Computed values

formula, symmetry, method, result, lab value
tetragonal ordered YAs0.8P0.2, #87, DFT (r2SCAN), Drude plasma frequency in the a direction 1.7 eV; plasma energy along the c axis 1.7 eV, -
hexagonal Zr6GaBi2, #189, DFT (r2SCAN), unscreened plasma frequency 1.8 eV; ⟨v_F²⟩^(1/2) 0.28 ×10⁶ m/s; logarithmic moment ω_ln of the Eliashberg function 15 meV; Allen–Dynes root-mean-square phonon frequency ω_2 19 meV; Eliashberg function moment 2∫ω α²F(ω) dω 68 meV²; phonon energy at which the cumulative electron-phonon coupling λ(ω) reaches half its total 18 meV, -
hexagonal DyCdGa, #189, DFT (r2SCAN), unscreened plasma frequency 1.7 eV; ⟨v_F²⟩^(1/2) 0.46 ×10⁶ m/s; N(E_F) for both spins 0.12 per eV per atom; λ_e-ph 0.10; transport electron-phonon coupling constant 0.12; phonon energy at which the cumulative transport electron-phonon coupling reaches half its total 13 meV, -
rhombohedral Y2FeRu3, #166, DFT-PBEsol, majority-spin plasma energy 2.6 eV; majority-spin DOS at E_F 0.26 per eV per atom; electron-phonon coupling strength in the majority-spin channel 0.50; majority-spin transport electron-phonon coupling constant 0.41; plasma frequency of the minority-spin carriers 2.7 eV; N(E_F) for minority spin 0.55 per eV per atom, -
ZrSnTe, P4/nmm, DFT (r2SCAN), Drude plasma frequency in the a direction 2.6 eV; plasma energy along the c axis 0.79 eV, -
tetragonal Sc2RuIn, #123, DFT (r2SCAN), unscreened plasma frequency 4.3 eV; ⟨v_F²⟩^(1/2) 0.68 ×10⁶ m/s; N(E_F) for both spins 0.30 per eV per atom; λ_e-ph 0.21; transport electron-phonon coupling constant 0.22; phonon energy at which the cumulative transport electron-phonon coupling reaches half its total 13 meV, -
tetragonal CaCoIrSi2, #119, PBEsol with spin–orbit coupling, Drude plasma frequency in the a direction 3.8 eV; plasma energy along the c axis 4.8 eV, -
hexagonal SrZnSi, #194, DFT (r2SCAN), unscreened plasma frequency 1.7 eV; ⟨v_F²⟩^(1/2) 0.39 ×10⁶ m/s; logarithmic moment ω_ln of the Eliashberg function 17 meV; Allen–Dynes root-mean-square phonon frequency ω_2 21 meV; Eliashberg function moment 2∫ω α²F(ω) dω 76 meV²; phonon energy at which the cumulative electron-phonon coupling λ(ω) reaches half its total 20 meV, -
hexagonal magnesium diboride, -, DFT (r2SCAN), unscreened plasma frequency 7.1 eV; ⟨v_F²⟩^(1/2) 0.92 ×10⁶ m/s; logarithmic moment ω_ln of the Eliashberg function 61 meV; Allen–Dynes root-mean-square phonon frequency ω_2 66 meV; Eliashberg function moment 2∫ω α²F(ω) dω 2900 meV²; phonon energy at which the cumulative electron-phonon coupling λ(ω) reaches half its total 66 meV, "plasma energy 6.3 eV (roughly, along c, from the spectral weight below 1.7 eV, at room temperature, by ellipsometry and reflectivity, on a single crystal)"
tetragonal TiRh4Zn2Al, #123, DFT (r2SCAN), unscreened plasma frequency 4.0 eV; ⟨v_F²⟩^(1/2) 0.63 ×10⁶ m/s; logarithmic moment ω_ln of the Eliashberg function 20 meV; Allen–Dynes root-mean-square phonon frequency ω_2 24 meV; Eliashberg function moment 2∫ω α²F(ω) dω 53 meV²; phonon energy at which the cumulative electron-phonon coupling λ(ω) reaches half its total 20 meV, -
tetragonal Hf3Se2, #139, PBEsol with spin–orbit coupling, Drude plasma frequency in the a direction 4.2 eV; plasma energy along the c axis 1.8 eV, -
rhombohedral Sr3Ag2, #148, DFT (r2SCAN), unscreened plasma frequency 2.5 eV; ⟨v_F²⟩^(1/2) 0.37 ×10⁶ m/s; logarithmic moment ω_ln of the Eliashberg function 6.7 meV; Allen–Dynes root-mean-square phonon frequency ω_2 8.3 meV; Eliashberg function moment 2∫ω α²F(ω) dω 15 meV²; phonon energy at which the cumulative electron-phonon coupling λ(ω) reaches half its total 7.3 meV, -
hexagonal YAuSn, #186, DFT (r2SCAN), unscreened plasma frequency 1.5 eV; ⟨v_F²⟩^(1/2) 0.41 ×10⁶ m/s; N(E_F) for both spins 0.13 per eV per atom; λ_e-ph 0.11; transport electron-phonon coupling constant 0.13; phonon energy at which the cumulative transport electron-phonon coupling reaches half its total 9.3 meV, -
YNi4Al, Cmmm, DFT (r2SCAN), Drude plasma frequency in the a direction 3.8 eV; plasma frequency along the b axis 4.0 eV; plasma energy along the c axis 4.1 eV, -
orthorhombic ScNiSi, #62, DFT (r2SCAN), unscreened plasma frequency 3.4 eV; ⟨v_F²⟩^(1/2) 0.39 ×10⁶ m/s; N(E_F) for both spins 0.43 per eV per atom; λ_e-ph 0.36; transport electron-phonon coupling constant 0.38; phonon energy at which the cumulative transport electron-phonon coupling reaches half its total 20 meV, -
rhombohedral ordered Zr0.5Ti0.5N, #166, DFT (r2SCAN), unscreened plasma frequency 7.5 eV; ⟨v_F²⟩^(1/2) 0.77 ×10⁶ m/s; N(E_F) for both spins 0.39 per eV per atom; λ_e-ph 0.82; transport electron-phonon coupling constant 1.08; phonon energy at which the cumulative transport electron-phonon coupling reaches half its total 26 meV, -
hexagonal Sc3NiPt2In3, #189, PBEsol with spin–orbit coupling, Drude plasma frequency in the a direction 2.8 eV; plasma energy along the c axis 4.7 eV, -
RhPtZn2, Fm-3m, PBEsol with spin–orbit coupling, unscreened plasma frequency 5.8 eV; ⟨v_F²⟩^(1/2) 0.74 ×10⁶ m/s; logarithmic moment ω_ln of the Eliashberg function 13 meV; Allen–Dynes root-mean-square phonon frequency ω_2 17 meV; Eliashberg function moment 2∫ω α²F(ω) dω 27 meV²; phonon energy at which the cumulative electron-phonon coupling λ(ω) reaches half its total 14 meV, -
hexagonal Zr5CuBi3, #193, DFT (r2SCAN), unscreened plasma frequency 2.8 eV; ⟨v_F²⟩^(1/2) 0.38 ×10⁶ m/s; logarithmic moment ω_ln of the Eliashberg function 13 meV; Allen–Dynes root-mean-square phonon frequency ω_2 16 meV; Eliashberg function moment 2∫ω α²F(ω) dω 80 meV²; phonon energy at which the cumulative electron-phonon coupling λ(ω) reaches half its total 14 meV, -
C49 HfSi2, Cmcm, DFT (r2SCAN), Drude plasma frequency in the a direction 4.3 eV; plasma frequency along the b axis 2.7 eV; plasma energy along the c axis 4.7 eV, plasma energy 1.5 eV (Drude parameters from optical data collated by Nava et al.)
hexagonal SrNi2Al9, #191, DFT (r2SCAN), Drude plasma frequency in the a direction 3.9 eV; plasma energy along the c axis 4.8 eV, -
tetragonal HfCuGe2, #129, PBEsol with spin–orbit coupling, Drude plasma frequency in the a direction 5.1 eV; plasma energy along the c axis 3.8 eV, -
tetragonal Pt4Si, #129, PBEsol with spin–orbit coupling, unscreened plasma frequency 4.7 eV; ⟨v_F²⟩^(1/2) 0.56 ×10⁶ m/s; N(E_F) for both spins 0.41 per eV per atom; λ_e-ph 0.22; transport electron-phonon coupling constant 0.23; phonon energy at which the cumulative transport electron-phonon coupling reaches half its total 12 meV, -
MgGa, I41/a, DFT (r2SCAN), unscreened plasma frequency 5.0 eV; ⟨v_F²⟩^(1/2) 0.79 ×10⁶ m/s; N(E_F) for both spins 0.29 per eV per atom; λ_e-ph 0.51; transport electron-phonon coupling constant 0.51; phonon energy at which the cumulative transport electron-phonon coupling reaches half its total 12 meV, -
CaScPt2, P4/mmm, DFT (r2SCAN), Drude plasma frequency in the a direction 6.3 eV; plasma energy along the c axis 6.3 eV, -
BaPdSn3, I4mm, PBEsol with spin–orbit coupling, unscreened plasma frequency 4.4 eV; ⟨v_F²⟩^(1/2) 0.75 ×10⁶ m/s; logarithmic moment ω_ln of the Eliashberg function 10 meV; Allen–Dynes root-mean-square phonon frequency ω_2 12 meV; Eliashberg function moment 2∫ω α²F(ω) dω 50 meV²; phonon energy at which the cumulative electron-phonon coupling λ(ω) reaches half its total 10 meV, -
tetragonal Cu3Ag, #129, DFT (r2SCAN), unscreened plasma frequency 8.6 eV; ⟨v_F²⟩^(1/2) 1.15 ×10⁶ m/s; logarithmic moment ω_ln of the Eliashberg function 14 meV; Allen–Dynes root-mean-square phonon frequency ω_2 17 meV; Eliashberg function moment 2∫ω α²F(ω) dω 47 meV²; phonon energy at which the cumulative electron-phonon coupling λ(ω) reaches half its total 15 meV, -
Ir, P63/mmc, PBEsol with spin–orbit coupling, unscreened plasma frequency 7.9 eV; ⟨v_F²⟩^(1/2) 0.58 ×10⁶ m/s; N(E_F) for both spins 1.00 per eV per atom; λ_e-ph 0.46; transport electron-phonon coupling constant 0.51; phonon energy at which the cumulative transport electron-phonon coupling reaches half its total 18 meV, "Ir (Fm-3m): electron–phonon coupling constant 0.33 (by McMillan's formula, from Tc and Debye temperature with mu* = 0.13)"
hexagonal YTaB4, #191, DFT (r2SCAN), Drude plasma frequency in the a direction 5.1 eV; plasma energy along the c axis 3.7 eV, -
Nb5Cu4Si4, I4/m, DFT (r2SCAN), unscreened plasma frequency 2.5 eV; ⟨v_F²⟩^(1/2) 0.36 ×10⁶ m/s; N(E_F) for both spins 0.27 per eV per atom; λ_e-ph 0.20; transport electron-phonon coupling constant 0.20; phonon energy at which the cumulative transport electron-phonon coupling reaches half its total 22 meV, -
Mg3Ni2Ga, Fd-3m, DFT (r2SCAN), unscreened plasma frequency 4.3 eV; ⟨v_F²⟩^(1/2) 0.53 ×10⁶ m/s; N(E_F) for both spins 0.39 per eV per atom; λ_e-ph 0.19; transport electron-phonon coupling constant 0.19; phonon energy at which the cumulative transport electron-phonon coupling reaches half its total 19 meV, -
tetragonal TaRu3, #139, DFT (r2SCAN), unscreened plasma frequency 6.1 eV; ⟨v_F²⟩^(1/2) 0.46 ×10⁶ m/s; logarithmic moment ω_ln of the Eliashberg function 17 meV; Allen–Dynes root-mean-square phonon frequency ω_2 18 meV; Eliashberg function moment 2∫ω α²F(ω) dω 240 meV²; phonon energy at which the cumulative electron-phonon coupling λ(ω) reaches half its total 17 meV, -